Calculations on Cu5ScS4 (Immm) with DFT (r2SCAN) yield an electron DOS effective mass of 0.84 m₀, a 300 K effective density of conduction-band states NC of 1.9e+19 cm⁻³, an energy distance from the lowest conduction band to the next of 0.11 eV, a hole effective mass mp* of 0.44 m₀, a hole DOS effective mass of 0.78 m₀ and a valence-band effective DOS at 300 K of 1.7e+19 cm⁻³.

Calculations on Sc5CoAg2 (Pbam) with DFT (r2SCAN) yield an electronic density of states at the Fermi level N(EF) of 0.80 per eV per atom.

Calculations on monoclinic Au₂CoLa₄ (C2/m, #12) with DFT (r2SCAN) yield an average QTAIM charge of La of 1.18 e, an average QTAIM charge of Co of -1.57 e and an average QTAIM charge of Au of -1.57 e.

As measured, NaAuS2O8 (P21/c) has a volume of 13.67 Å³/atom (diffraction). Calculations on monoclinic NaAuS₂O₈ (P2₁/c, #14) with DFT (r2SCAN) yield a volume of 14 Å3/atom.

With r2SCAN+U, we obtain for Tl2NpO2Cl4 (C2/m) a net magnetic moment μ of 0.1 μB per atom.

Calculations on Ba2Pd4In3Bi (P-4m2) with DFT (r2SCAN) yield a Pd–In nearest-neighbor distance of 2.72 angstrom, a Pd–Bi nearest-neighbor distance of 2.80 angstrom and a Ba–Pd nearest-neighbor distance of 3.52 angstrom.

Calculations on trigonal YBa₂S₃ (P3̄m1, #164) with r2SCAN+rVV10 yield a modulus of rigidity of 35.8 GPa, an E-modulus of 89.9 GPa, a ν of 0.26, a theoretical density of 4.60 g cm⁻³, a bulk modulus of 61.5 GPa and a universal anisotropy index A^U of 1.4.

Calculations on orthorhombic CsPO₂Cl₂ (Pnma, #62) with DFT (r2SCAN) yield a VB1–VB2 splitting of 0.00 eV.

Calculations on tetragonal AuNbTi₂N (P4/mmm, #123) with DFT (r2SCAN) yield a R at λ = 450 nm of 54 %, a R at λ = 550 nm of 56 %, a R at λ = 633 nm of 58 % and a R at λ = 650 nm of 57 %.

Calculations on Mg4Ir3Zn (I4/mmm) with DFT (r2SCAN) yield a modulus of rigidity of 64.6 GPa, an E-modulus of 166 GPa, a ν of 0.29, a theoretical density of 10.2 g cm⁻³, a bulk modulus of 130 GPa and a universal anisotropy index A^U of 1.6.

Calculations on trigonal Ga₂Au₂ScCa (P3̄m1, #164) with DFT (r2SCAN) yield a Sc quadrupolar coupling magnitude of 5.72 MHz, a highest-frequency Sc NQR line of 1.23 MHz, a zz component of the Ga electric-field-gradient tensor in its principal axis system of 13.1 ×10²¹ V/m², an EFG asymmetry (Ga) of 0.00, a Ga quadrupolar coupling magnitude of 54.0 MHz and a highest-frequency Ga NQR line of 27.0 MHz.

With DFT (r2SCAN), we obtain for orthorhombic Ag₅Pd (Immm, #71) a shortest Ag–Ag distance of 2.68 angstrom and a Pd–Ag nearest-neighbor distance of 2.77 angstrom.

Calculations on monoclinic ScAgKCl₆ (C2, #5) with r2SCAN+rVV10 shifted to the HSE06 gap yield a refractive index at 589 nm for light polarized at 38° to a of 1.63, a refractive index at 589 nm at 42° to the c axis of 2.03 and a refractive index nb at 589 nm of 2.26.

Calculations on orthorhombic SrSbO₂I (Cmcm, #63) with DFT (r2SCAN) yield a hull distance of 0.0 meV atom⁻¹, an atomisation energy per atom of 4.31 eV per atom, a theoretical density of 5.47 g cm⁻³ and a SOC-corrected formation energy of -2.045 eV per atom.

With r2SCAN+U, we obtain for orthorhombic MnKCl₃ (Pnma, #62) a volume of 25 Å3/atom.

With r2SCAN+U, we obtain for atacamite (Cu₂O₃H₃Cl) a Curie-Weiss temperature θCW of -69 K.